Computed values

r2SCAN+rVV10 gives MnAsSe3 in C2/m, #12 an atomic volume of 24.6 Å^3/atom.

r2SCAN+rVV10 predicts that B2C18O4F12 in P2_1/c, #14 has an atomic volume of 10.9 Å^3/atom. Experiment gives it a volume of 11.63 Å³/atom (291 K, diffraction).